{"formula": "Cs2LiFeCl6", "sg": "Fm-3m, cubic", "xc": "optPBE-vdW", "remark": "not the ground state; doubtful", "hole effective mass mh* harmonically averaged over directions [m0]": 1.216}
{"formula": "AsSb", "sg": "C2/m, monoclinic", "xc": "HSE12s", "calculated band-gap energy [eV]": 0.00, "observed": "AsSb (R3m): band gap 0 eV (metallic, no gap)"}